First-principles data

LuScAsTe (R3m) was studied in vdW-DF-C09, where its volume equals 23.5 Å³/atom.
Ti2TaCu6 (P6/mmm, no. 191) was studied in mBEEF, where its volume equals 13.0 Å³/atom.
Within MACE-MPA-0 (machine-learned potential), KInGe (P-6m2, no. 187) is found to have a volume of 33.3 Å³/atom.
ordered Ga0.75Al0.25P0.5As0.5 (R3m, no. 160) (+2% biaxial strain in the (11-20) plane) was studied in PBEsol, where its volume equals 22.1 Å³/atom.
Within r²SCAN, Zr8AgAuIn2 (C2/m, no. 12) is found to have a volume of 21.7 Å³/atom.
Cs2RbRhCl6 (Fm-3m) was studied in WC, where its volume equals 30.6 Å³/atom.
Within r²SCAN, C9Si (R3m, no. 160) is found to have a volume of 6.6 Å³/atom.
Rh5Ni (P4/mmm, no. 123) (at 4 GPa) was studied in PBEsol, where its volume equals 12.8 Å³/atom.
Sr2SiF8 (C2/m, no. 12) (+3% uniaxial strain along [001]) was studied in TM, where its volume equals 14.2 Å³/atom.
Within PET-OMAD-S+D3(BJ) (machine-learned potential), Ga7Sb5As2 (R3m) (at 1 GPa) is found to have a volume of 25.5 Å³/atom.
Ag3TeSe3Br (R3m, no. 160) was studied in PBEsol, where its volume equals 27.3 Å³/atom.
Within r2SCAN+SOC, Mg2LaCuP3 (P63/mmc) is found to have a volume of 22.2 Å³/atom.
Within r2SCAN+rVV10, NbMoSe2Te2 (P3m1) is found to have a volume of 24.1 Å³/atom.
Within HSE06, RuNiCu (P4mm, no. 99) (remark: doubtful: it relaxed to a cell whose proportions differ from the given one's by over 8%) is found to have a volume of 12.6 Å³/atom.
eta-AuSn4 (Ccce, no. 68) was studied in mBEEF, where its volume equals 25.0 Å³/atom. Measurements on AuSn4 (Aea2) find a volume of 24.84 Å³/atom (diffraction).
germanium(IV) sulfide (Fdd2, no. 43) (-1.6% uniaxial strain along [010]) was studied in r²SCAN (remark: doubtful: it relaxed to a cell whose proportions differ from the given one's by over 8%), where its volume equals 26.5 Å³/atom. Experimentally, unstrained GeS2 (Fdd2) has a volume of 24.82 Å³/atom (diffraction).